Calculated properties

1. Ag3PS4 (space group Pmn21), +1.5% biaxial strain in the (001) plane, other dimensions held: LDA theoretical band gap 1.12 eV [experiment: unstrained Ag3PS4 (Pmn21): band gap = 2.43 eV (powder, diffuse reflectance)]
2. PtCd3 (space group Pmmm), on the lattice of PtAu3: HSE theoretical band gap 0.00 eV